With SevenNet-l3i5 (machine-learned potential), we obtain for RuAgBi$_2$O$_6$ (ruthenium silver bismuth oxide) in No. 146 a bulk modulus K of 64 GPa.
Calculations on Cu2ZnSnSe3Te in Cm with DFT-PBEsol yield a formation energy of -0.30 eV per atom.
With DFT-r2SCAN, we obtain for MgZn6O7 in Imm2 a harmonic mean of the directional hole effective masses of 0.676 m_e.
With DFT-PBEsol, we obtain for the Fe-Mn-Pt-Ni compound FeMnPt$_3$Ni$_4$ in No. 44 a density of states N(E) averaged over approximately E$_F$ ± 0.4 eV of 1.179 states/eV per atom, a degree of spin polarisation around E$_F$ of -0.43 %, a polycrystalline shear modulus in the Voigt-Reuss-Hill approximation of 97.82 GPa, a VRH-averaged elastic modulus E of 255.4 GPa, a highest Gamma-point phonon wavenumber of the calculated cell of 277.2 cm^-1 and a largest on-site spin moment of 3.210 μB.
With r2SCAN+rVV10, we obtain for the Ta-Al compound TaAl$_3$ in No. 221 an atomic volume of 15.6 A^3/atom. When TaAl3 (I4/mmm) is measured, the volume is 15.75 Å³/atom (293 K, diffraction).
With PET-OMat-S (machine-learned potential), we obtain for Al$_3$BN$_2$P$_2$ in No. 8 a Θ$_D$ (elastic) of 711.7 K.
Calculations on ordered Si$_{0.5}$Ge$_{0.5}$TeI in No. 2 with evGW0@r2SCAN yield a calculated VBM–CBM gap of 1.72 eV.
With DFT-PBEsol, we obtain for zinc-blende AlAs in F-43m a Poisson's ratio from the Hill-averaged bulk and shear moduli of 0.270, a Vickers hardness H$_V$ from an empirical formula of 5.947 GPa, a longitudinal wave velocity of the polycrystalline aggregate of 5.815 km s⁻¹, a shear sound speed (polycrystalline) of 3.266 km s⁻¹ and a Θ$_D$ (elastic) of 380.9 K. Experimentally, AlAs (F-43m) has a Poisson's ratio of 0.27, a Knoop hardness of 4.95 GPa (zincblende, 300 K), a longitudinal speed of sound of 5.7 km/s (approximate, derived from GaAs/AlAs superlattice line frequencies with elastic model, along growth axis, Raman folded acoustic phonons) and a Debye temperature of 417 K (sphalerite).
Calculations on Mo$_2$HfSi$_2$C$_5$ in No. 160 with DFT-PBEsol yield an atomic volume of 12.3 A^3/atom.
With MACE-MPA-0+D3(BJ) (machine-learned potential), we obtain for ordered CdSn$_{0.5}$Ge$_{0.5}$P$_2$ in No. 82 ((100) biaxial strain, ε$_∥$ = +3.6%, ε$_⊥$ = 0) an energy relative to the unstrained structure of 27.37 meV/atom and a half-trace of the in-plane stress tensor (compression negative) of 4.620 GPa.
Calculations on TaNi in P4/nmm (+1.5% biaxial strain in the (001) plane, other dimensions held) with DFT-HSE06 yield a density of states N(E) averaged over approximately E$_F$ ± 0.2 eV of 0.419 states/eV per atom, an average Fermi velocity of 5.556 10⁵ m/s, an energy relative to the unstrained structure of 9.928 meV/atom and a half-trace of the in-plane stress tensor (compression negative) of 7.250 GPa.
Calculations on the Au-Ag compound AuAg$_2$ in No. 12 (-2.25% biaxial strain parallel to (001)) with DFT-r2SCAN yield a largest Ag–ligand distance in the first coordination shell of 2.961 Å and a perpendicular strain ε$_⊥$ along the (001) normal of 2.792 %.